Task: estimate the DFT (r2SCAN) result for Mg1 O4 Si1 Zn1 (#74).
Answer: volume 9.6 Å³ per atom

Task: estimate the hybrid DFT (HSE06) result for Ba2CdCu (R3m).
Answer: density of states within about 0.2 eV of the Fermi level 0.771 states/eV per atom and mean Fermi velocity 4.219 10⁵ m/s

Q: What does B3LYP give for wurtzite gallium(III) phosphide (-1.5% biaxial strain in the (11-20) plane)?
A: The calculated band gap is 2.42 eV.
In the lab, GaP (P63mc) shows a band gap of 2.19 eV (nanostructure, film, 10 K, photoluminescence excitation).

Task: estimate the hybrid DFT (HSE06) result for Ba1 Ca1 Li2 Sb2 (#164).
Answer: energy of formation -1.09 eV per atom

Q: What does DD-RSH-CAM give for sodium lutetium sulfide (NaLuS2) (#166)?
A: The calculated smallest direct gap is 5.074 eV.

Q: What does BEEF-vdW give for Be1 K2 O2 (#139)?
A: The mean electron mass is 0.51 electron masses.

Q: What does optB88-vdW+U give for zinc indium selenide (ZnIn2Se4) (#111)?
A: The calculated smallest direct gap is 0.810 eV.
Experimentally, ZnIn2Se4 (alloy, I-42m) has a smallest direct gap of 1.82 eV.

Task: estimate the DFT (r2SCAN) result for Ag2 Ca1 Mg2 (#139).
Answer: energy of formation -0.20 eV per atom